HSE06@PBE predicts that HfZrO4 in P-4m2 (at 16 GPa) has a computed band gap of 6.17 eV.
r2SCAN+D4 predicts that AgNa2KO2 in I4mm has a computed band gap of 2.22 eV.
LDA predicts that hexagonal FeTe in P63/mmc (-0.5% uniaxial strain along [0001]) has a computed band gap of 0.00 eV.
PBE+D3(BJ) predicts that BiSbTe3 in Pmc2_1 (+1.6% biaxial (001) strain at constant perpendicular cell length) has a computed band gap of 0.41 eV.
HSEsol predicts that In5PAs4 in Cm (biaxially strained by -3% in the (001) plane) has a computed band gap of 0.51 eV.
r²SCAN predicts that HgCdSTe in P4/mmm (at p = 3 GPa) has a computed band gap of 0.00 eV.
B3LYP gives B1 AlN (uniaxial [111] strain of +1%) a computed band gap of 6.21 eV. When unstrained AlN (phase not stated) is measured, the band gap is 6.2 eV (298 K, second group's measurement, ±0.1 eV, optical absorption).
HSE06@PBE predicts that GeSi3O8 in C2 (+1.6% biaxial (001) strain at constant perpendicular cell length) has a computed band gap of 6.69 eV.
SCAN gives MoTi2N3 in P-3m1 a computed band gap of 0.00 eV.
HSE06 predicts that AlIn2P2As in P3m1 has a computed band gap of 1.41 eV.
GW (G0W0@PBE) gives SnHfO4 in Cmmm (uniaxial [001] strain of -1.2%) a computed band gap of 4.07 eV.
r²SCAN predicts that CuAu-ordered Ga2PAs in P-4m2 has a computed band gap of 1.53 eV. Measurements on Ga2PAs (alloy, F-43m) find a band gap of 2.0 eV (300 K).